DFT results

crystal; observed; functional; calculated direct gap Eg^dir [eV]; calculated band gap including spin-orbit coupling [eV]
delafossite AgScO2; optical gap = 3.8 eV (powder, diffuse reflectance); DFT-HSE06; 4.15; 3.51